Computed values

Compound, Space group, Functional, Result, experimental value
MnP-type cobalt monophosphide, -, MS2, spin contribution to the Co magnetic moment 0.30 Bohr magnetons, -
GdAgGe, #189, HSE06, θ_Debye 298 K, -
K2Mg(CO3)2, R-3m, rVV10, K0 66 GPa, "bulk modulus 57 GPa (single crystal, synchrotron single-crystal XRD in a diamond-anvil cell)"
skutterudite iridium triantimonide, -, LDA, cell volume per atom 24.5 Å3/atom, volume 24.73 Å³/atom (diffraction)